Calculated properties

formula & space group & system & theory & volume [Å³/atom] & experimental value \\
\hline
Pd$_{3}$Ag$_{3}$Sn$_{2}$ & #25 & - & r2SCAN & 17.3 & - \\
Li$_{8}$GeO$_{6}$ & #185 & uniaxial strain ∥ [1-100]: -1% & PET-OMat-S (machine-learned potential) & 9.5 & unstrained Li8GeO6 (P63cm): volume 9.37 Å³/atom (diffraction) \\
Zr3Nb3SnSb & R3 & - & PBEsol & 19.7 & - \\
Ba2TiSnO6 & P4/mmm & -3% biaxial strain in the (110) plane & PBE & 13.4 & - \\
Y$_{2}$Zr$_{3}$Al$_{3}$ & #38 & -1% (010) biaxial strain & PBE & 22.4 & - \\
MgSnN$_{2}$ & #160 & under 3 GPa pressure & PBE & 14.1 & - \\
HfSnNO & #160 & - & MACE-MPA-0 (machine-learned potential) & 18.5 & - \\
ordered Cd$_{0.5}$Zn$_{0.5}$S & #156 & - & PET-OMat-S (machine-learned potential) & 23.1 & - \\
Sr2TiSnO6 & I4/m & +1.5% uniaxial strain along [001] & PBEsol & 12.6 & - \\
MoReP2Cl2 & P-6m2 & at 3 GPa & LDA & 15.5 & - \\
InBN2 & R3 & at 2.5 GPa & r2SCAN+D3(BJ) & 11.9 & - \\
ordered Mg$_{0.2}$Zn$_{0.8}$Te & #160 & - & PBEsol & 28.9 & - \\
ZrTiH2 & Pmmm & - & RPBE & 11.8 & - \\
LiHgP & #216 & +2% (111) biaxial strain & PBE+D3(BJ) & 19.2 & - \\
WTiGe$_{2}$ & #25 & uniaxial strain ∥ [001]: -0.75% & r2SCAN & 15.6 & - \\
ordered Hf$_{0.25}$Ti$_{0.75}$O$_{2}$ & #21 & - & LDA & 11.7 & - \\